Simulation summary

| Formula | Space group | Case | Method | Remark | Result | experiment |
|---|---|---|---|---|---|---|
| C14 Cr2Nb | - | - | PW91 | - | theoretical energy band gap 0.00 eV | - |
| SnCl2 | P-3m1, no. 164 | - | r²SCAN0 | - | theoretical energy band gap 3.73 eV | SnCl2 (Pnma): band gap = 3.9 eV |
| ReSSe | P63mc | - | rev-vdW-DF2 | - | theoretical energy band gap 0.00 eV | ReSSe (alloy, P-1): optical gap = 1.39 eV (exciton peak in optical absorption) |
| ZrS2 | P21/c, no. 14 | - | LDA | - | formation energy -1.76 eV atom⁻¹ | ZrS2 (hexagonal, P-3m1): formation enthalpy = -577.4 kJ/mol (298 K) |
| AlCuRu | F-43m, no. 216 | -1.5% biaxial strain in the (111) plane | RPBE | doubtful | average in-plane stress (tensile positive) -1.461 GPa | - |
| B2AsSb | R3m, no. 160 | - | PBE | - | V/N 16.3 Å3/atom | - |
| tetragonal ZrOS | - | +3% uniaxial strain along [110], other dimensions held | PBEsol | - | electron band mass 0.42 mₑ | - |
| GaBAsSb | R3m, no. 160 | - | PET-OMat-S (machine-learned potential) | - | formation energy 0.07 eV atom⁻¹ | - |
| Zr2SiPb | Pmn21 | -3% uniaxial strain along [010] | PBEsol | - | d_max from Si to its first coordination shell 2.837 Å; average lateral strain 0.953 % | - |
| Ti6TaZrSi8 | Pmm2, no. 25 | at 12 GPa | MACE-MPA-0 (machine-learned potential) | - | V/N 13.9 Å3/atom | - |
| GeTiO4 | Cmmm, no. 65 | - | PBE | - | incompressibility 204 GPa | - |
| Sn2Ag2Sr | I4/mmm, no. 139 | - | revPBE | - | density of states N(E) averaged over approximately E_F ± 0.2 eV 0.365 states/eV per atom | - |
| L21 FeRu2Si | - | - | WC | - | density of states N(E) averaged over approximately E_F ± 0.2 eV 0.725 states/eV per atom; average Fermi velocity 3.152 10⁵ m/s; spin polarization near the Fermi level 38.12 %; maximum local spin moment 2.847 μB | ordered moment = 3.7 μB (Heusler, L21/B2, for Fe, 4.2 K) |
| ordered Ga0.4Al0.6Sb | Imm2, no. 44 | -1.5% biaxial strain in the (100) plane | PET-OMAD-S+D3(BJ) (machine-learned potential) | - | E_strained − E_unstrained 4.327 meV/atom; average in-plane stress (tensile positive) -1.635 GPa | - |
| ZnCoTe2 | P-4m2, no. 115 | - | PBEsol+U | - | maximum local spin moment 2.286 μB | - |
| ordered Sn0.125Si0.375Ge0.5 | P-4m2, no. 115 | +1.6% uniaxial strain along [001] | PBE | - | theoretical energy band gap 0.21 eV | - |
| PbSiP2 | R3m, no. 160 | -1.6% biaxial strain in the (0001) plane | optB88-vdW | - | V/N 26.6 Å3/atom | - |
| HfSiO4 | F222, no. 22 | - | PBEsol | - | V/N 18.4 Å3/atom | HfSiO4 (I41/amd): volume = 10.73 Å³/atom (diffraction) |
| SiGe5N8 | Pm | - | LDA | - | a 7.946 Å; b-axis lattice constant 3.043 Å; lattice constant c 7.960 Å; density 5.007 g/cc; nearest-neighbor distance averaged over all atoms 1.801 Å; angle between the a and c axes of the conventional cell 119.9 deg | - |
| ReBC | P63mc, no. 186 | - | PET-OMat-S (machine-learned potential) | - | V/N 8.8 Å3/atom | - |
| Ni5Fe2 | C2/m, no. 12 | - | PBE | doubtful: it includes the strain energy of another functional's geometry | formation energy -0.04 eV atom⁻¹ | - |
| In2NiCo | P4/mmm, no. 123 | -1.6% biaxial strain in the (001) plane | MACE-MPA-0 (machine-learned potential) | - | E_strained − E_unstrained 2.842 meV/atom; average in-plane stress (tensile positive) -1.832 GPa | - |
| AlGa2BN4 | Cm, no. 8 | at 1.5 GPa | r²SCAN | - | electron band mass 0.30 mₑ | - |
| ZrHfSi2O8 | Pmm2, no. 25 | at 7.5 GPa | PBEsol | - | a 3.093 Å; b-axis lattice constant 3.502 Å; lattice constant c 10.60 Å; density 6.564 g/cc; nearest-neighbor distance averaged over all atoms 1.868 Å; average distance from the Si site to its 4 nearest neighbors 1.806 Å | - |
| Hf3ZrS5Se3 | Pm | +4.5% uniaxial strain along [100], other dimensions held | GLLB-SC | - | hole conductivity effective mass (directional harmonic mean) 0.364 mₑ | - |
| Sb3AsSe3 | R3m, no. 160 | +2.4% uniaxial strain along [1-100], other dimensions held | r²SCAN+rVV10 | doubtful | electron band mass 1.82 mₑ | - |
| Nb2W3C2N3 | P-6m2 | - | WC | - | density of states N(E) averaged over approximately E_F ± 0.2 eV 0.266 states/eV per atom | - |
| AlGa2ScO6 | Cm, no. 8 | - | PBE | doubtful | hole conductivity effective mass (directional harmonic mean) 3.594 mₑ | - |
| PbGeS2 | Pmc21, no. 26 | -1.5% uniaxial strain along [100], other dimensions held | rev-vdW-DF2 | - | nearest-neighbor distance averaged over all atoms 2.503 Å; shortest center-to-vertex distance in the S coordination polyhedron 2.358 Å; d_max from S to its first coordination shell 2.490 Å | - |
| NiCoFeMn | Pmm2, no. 25 | +1.6% biaxial strain in the (001) plane | PBEsol | - | a 2.476 Å; b-axis lattice constant 3.530 Å; lattice constant c 4.846 Å; density 8.955 g/cc; nearest-neighbor distance averaged over all atoms 2.379 Å; shortest center-to-vertex distance in the Co coordination polyhedron 2.391 Å | - |
| ordered Cs0.5Rb0.5Au | Fm-3m, no. 225 | - | PBE | - | Hill-averaged Poisson ratio 0.267; longitudinal sound speed in the polycrystalline material 1.729 km/s; transverse acoustic velocity v_T in polycrystalline form 0.975 km/s; Debye temperature Θ_D from the average sound velocity 94.65 K | - |
| ZnTiPt2 | Fm-3m | - | PBE | - | V/N 15.3 Å3/atom | - |